Hf4SnS9Se [P3m1] by r2SCAN+D3(BJ) -> formation energy from the elements -1.6 eV atom⁻¹
monoclinic CCl3F3Si [C2/m, no. 12] by PET-MAD-S 1.6+D3(BJ) (machine-learned potential) -> formation energy from the elements -1.6 eV atom⁻¹
tetragonal SrHg4Ge3 [P4/mmm, no. 123] by DFT-PBEsol -> formation energy from the elements -0.2 eV atom⁻¹
Ti2Ta2Nb2C3 [C2/m] by r2SCAN-L (remark: doubtful: it includes the strain energy of another functional's geometry) -> formation energy from the elements -0.7 eV atom⁻¹
monoclinic PtFePdNi [P2/m, no. 10] by optB88-vdW (remark: doubtful: it includes the strain energy of another functional's geometry) -> formation energy from the elements 0.0 eV atom⁻¹
Cd3PCl3 [Pm] by DFT-PBEsol -> formation energy from the elements -0.7 eV atom⁻¹
monoclinic C8H18N2O4 [C2/m, no. 12] by vdW-DF-C09 (remark: doubtful: it includes the strain energy of another functional's geometry) -> formation energy from the elements -0.5 eV atom⁻¹
monoclinic Au2In5 [C2/m, no. 12] by DFT-r2SCAN (remark: doubtful: it includes the strain energy of another functional's geometry) -> formation energy from the elements -0.1 eV atom⁻¹
tetragonal BaAuZn2Ga [I4mm, no. 107] by PET-OMat-S (machine-learned potential) -> formation energy from the elements -0.4 eV atom⁻¹
orthorhombic MgTiHgGa [Pmmm, no. 47] by PET-OMat-S (machine-learned potential) -> formation energy from the elements -0.2 eV atom⁻¹
tetragonal WMnPd4 [P4/mmm, no. 123] by PET-OMat-S (machine-learned potential) (remark: not the ground state) -> formation energy from the elements -0.1 eV atom⁻¹
cubic Sr2TiRuO6 [Fm-3m, no. 225] by DFT-PBEsol -> formation energy from the elements -2.6 eV atom⁻¹
monoclinic MoSnS2Se2 [C2/m, no. 12] by vdW-DF3-opt2 -> formation energy from the elements -0.4 eV atom⁻¹
rhombohedral Ag3AsSe3 [R3c, no. 161] by DFT-r2SCAN -> formation energy from the elements -0.1 eV atom⁻¹ [experiment: formation enthalpy -101.8 kJ/mol, or -0.1507 eV/atom (powder, 298 K, EMF with solid electrolyte)]
orthorhombic MoPdPt [Cmmm, no. 65] by DFT-r2SCAN -> formation energy from the elements -0.2 eV atom⁻¹
D022 trinickel aluminide by DFT-PBEsol -> formation energy from the elements -0.4 eV atom⁻¹ [experiment: Ni3Al (Cu3Au type, Pm-3m): formation enthalpy -37.6 kcal/mol, or -0.408 eV/atom]
hexagonal Sc6PtTe2 [P-62m, no. 189] by r2SCAN+SOC -> formation energy from the elements -1.0 eV atom⁻¹
trigonal Hf2Sn2S5Se3 [P3m1, no. 156] by PET-OMat-S+D3(BJ) (machine-learned potential) -> formation energy from the elements -1.0 eV atom⁻¹
tetragonal Ni6CuAgAl4 [I4/mmm, no. 139] by DFT-PBEsol -> formation energy from the elements -0.4 eV atom⁻¹
tetragonal MnRu4Pb3 [I4/mmm, no. 139] by vdW-DF-C09 (remark: doubtful: it includes the strain energy of another functional's geometry) -> formation energy from the elements 0.5 eV atom⁻¹
MoWTe4 [P-6m2] by rev-vdW-DF2 -> formation energy from the elements -0.2 eV atom⁻¹
tetragonal Nb3MoC4 [I4/mmm, no. 139] by DFT-r2SCAN -> formation energy from the elements -0.5 eV atom⁻¹
orthorhombic Ba2BiTaO6 [Amm2, no. 38] by MACE-MPA-0+D3(BJ) (machine-learned potential) -> formation energy from the elements -2.7 eV atom⁻¹
monoclinic Y3Te2Se2 [C2/m, no. 12] by mBEEF -> formation energy from the elements -1.8 eV atom⁻¹